compound	symmetry	observed	theory	volume [Å³ per atom]
ordered Si₀.₅Ge₀.₂₅Sn₀.₂₅	P3m1	-	GGA-PBEsol	24.0
Ta₂VN₃	P6̄2m	-	GGA-PBEsol	10.6
beta-Ga2O3	C2/m	volume = 10.44 Å³/atom (273 K, diffraction)	GGA-PBE	11.0
ordered In₀.₅Al₀.₅GaO₃	Cm	-	SevenNet-0 (machine-learned potential)	11.5
PbSnS2	C2/m	-	GGA-PBE	26.4
Cd₂ZnTe₃	C2	-	Stillinger-Weber (force field)	32.0
AgAuPdSn	Pmn2₁	-	GGA-PBEsol	17.2
RbWO₃	Pm3̄m	-	GGA-PBEsol	12.4
Al2GaB3N3P3	P31m	-	CHGNet 0.3.0 (machine-learned potential)	12.1
Ge3Si	P63mc	-	MACE-MPA-0 (machine-learned potential)	22.6
Ba2HfPbO6	P4/mmm	-	SevenNet-l3i5+D3(BJ) (machine-learned potential)	15.3
wurtzite ZnS	P63mc	volume = 19.81 Å³/atom (diffraction)	PET-OMat-S+D3(BJ) (machine-learned potential)	19.5